Computed values

| crystal | space group | system | method | remark | result | experiment |
|---|---|---|---|---|---|---|
| Ba2Rh2Si3Ge3 | C2 | -2.25% axial strain in the [001] direction | r²SCAN | - | mean atomic volume 20.1 Å3/atom | - |
| Mn3SnGe2 | P6/mmm | - | HSE12s | doubtful: it relaxed to a cell whose proportions differ from the given one's by over 8%; without LO-TO splitting | highest Γ-point phonon frequency 263 cm⁻¹ | - |
| Cd3ZnTe4 | I-42m | - | LDA | without LO-TO splitting | highest Γ-point phonon frequency 183 cm⁻¹ | - |
| ZrMo2Se8 | C2/m | - | r2SCAN+D3(BJ) | - | mean atomic volume 25.4 Å3/atom | - |
| GaBP2 | P3m1 | +1.5% biaxial strain parallel to (0001) | r²SCAN | - | wavenumber of the lowest-lying optical phonon at the Brillouin zone centre (negative if imaginary) 75.07 cm⁻¹ | - |
| stannite Cu2CdSiTe4 | I-42m | +1% biaxial strain in the (001) plane | r²SCAN | - | calculated band-gap energy 0.65 eV | - |
| MoFeCoPb | F-43m | - | GGA-PBEsol | - | magnetization M 0.73 μ_B/atom | - |
| krypton | Pm-3n | at a pressure of 3 GPa | rVV10 | without LO-TO splitting | highest Γ-point phonon frequency 157 cm⁻¹ | - |
| Mg3La | Fm-3m | - | optB88-vdW | - | mean atomic volume 26.1 Å3/atom | volume 26.16 Å³/atom (diffraction) |
| MnPd2Ga | Fm-3m | - | HSEsol | - | mean atomic volume 14.4 Å3/atom | - |
| K2LiGaF6 | Fm-3m | - | optPBE-vdW | - | mean atomic volume 13.1 Å3/atom | - |
| Ag9Au | P4/mmm | - | GGA-PBEsol | - | wavenumber of the lowest-lying optical phonon at the Brillouin zone centre (negative if imaginary) 31.92 cm⁻¹ | - |
| YCd2SbO6 | R3 | - | MACE-MPA-0 (machine-learned potential) | - | mean atomic volume 13.6 Å3/atom | - |
| Zr6C2N | P-31m | - | MACE-MPA-0 (machine-learned potential) | without LO-TO splitting | highest Γ-point phonon frequency 509 cm⁻¹ | - |
| 15R-zinc sulphide | - | under biaxial strain of +1.6% in the (0001) plane, other dimensions fixed | r²SCAN | - | wavenumber of the lowest-lying optical phonon at the Brillouin zone centre (negative if imaginary) 50.26 cm⁻¹; average high-frequency dielectric constant 5.387; n_avg (long-wavelength limit, mean over directions) 2.321; double refraction (ne − no) 0.004 | unstrained ZnS (cubic, F-43m): refractive index 2.35 (at 633 nm, bulk); unstrained ZnS (sphalerite, F-43m): electronic permittivity 5.2; unstrained ZnS (wurtzite, P63mc): size of the birefringence 0.004 (single crystal, at 1400 nm) |
| WMoPt2 | Pmm2 | - | sX-LDA | - | calculated band-gap energy 0.00 eV | - |
| InAl2P2Sb | P3m1 | - | LAK | - | calculated lowest direct bandgap 0.329 eV | - |
| Cu5Ag | F-43m | - | MACE-MPA-0 (machine-learned potential) | - | VRH shear modulus G 42.03 GPa; E_VRH 111.6 GPa; elastic constant C11 150.9 GPa; elastic constant C12 86.26 GPa; elastic constant C44 50.11 GPa; isotropic Poisson ratio (VRH) 0.328 | - |
| GeSi4 | C2/m | - | r²SCAN | - | lattice parameter a 12.86 angstrom; b 3.879 angstrom; cell length c 9.497 angstrom; ρ 2.981 g/cc; avg. NN distance rNN 2.362 angstrom; lattice parameter β (conventional cell) 119.5 degrees | - |
| ScZr2 | I4/mmm | - | MACE-MPA-0 (machine-learned potential) | - | E_form 0.03 eV/atom | - |
| SrMgZn4 | P6/mmm | - | HSE06 | without LO-TO splitting | highest Γ-point phonon frequency 218 cm⁻¹ | - |
| CsSnBr3 | R-3c | - | HSE06 | - | ρ 4.093 g/cc; avg. NN distance rNN 3.111 angstrom; lattice parameter a 8.307 angstrom; cell length c 20.01 angstrom; average Sn-site bond length (6 nearest neighbors) 2.946 angstrom | - |
| MgAg2GeSSe3 | Cm | - | GGA-PBEsol | - | mean atomic volume 24.3 Å3/atom | - |
| LaRu2Si2N | I4/mmm | +1.5% axial strain in the [110] direction | r²SCAN | - | wavenumber of the lowest-lying optical phonon at the Brillouin zone centre (negative if imaginary) 52.11 cm⁻¹ | - |
| HfZrCuIn | I4/mmm | at a pressure of 15 GPa | r²SCAN | - | calculated band-gap energy 0.00 eV | - |
| ZrSnO4 | I-4m2 | +1.6% biaxial strain in the (001) plane | r²SCAN | - | lattice parameter a 4.037 angstrom; cell length c 10.54 angstrom; ρ 5.297 g/cc; avg. NN distance rNN 2.082 angstrom; shortest Zr–neighbor distance in the first coordination shell 2.091 angstrom; longest center-to-vertex distance in the Zr coordination polyhedron 2.156 angstrom | - |
| ZrMn2B4 | Imm2 | - | WC | doubtful: it includes the strain energy of another functional's geometry | formation energy referenced to the Immm phases of Zr3B4 and Mn3B4 147.8 meV per atom | - |
| Zn3Ga2 | P-3m1 | - | MS-B86bl | - | density of states N(E) averaged over approximately EF ± 0.2 eV 0.315 states/eV per atom | - |
| PdTeSe | P21/c | -0.8% axial strain in the [010] direction | HSE06 | - | calculated band-gap energy 0.00 eV | - |
| MgTlSbCl6 | P312 | - | rVV10+SOC | doubtful: it relaxed to a cell whose proportions differ from the given one's by over 8% | calculated lowest direct bandgap 2.902 eV | - |
| TaWNb | Amm2 | - | GGA-PBEsol | - | wavenumber of the lowest-lying optical phonon at the Brillouin zone centre (negative if imaginary) 114.7 cm⁻¹; total EPC strength λ 0.580; conduction-electron mean free path at 300 K 6.658 nm | - |
| NbMnPt2 | I4/mmm | - | HSE06 | not the ground state | magnetization M 0.89 μ_B/atom | - |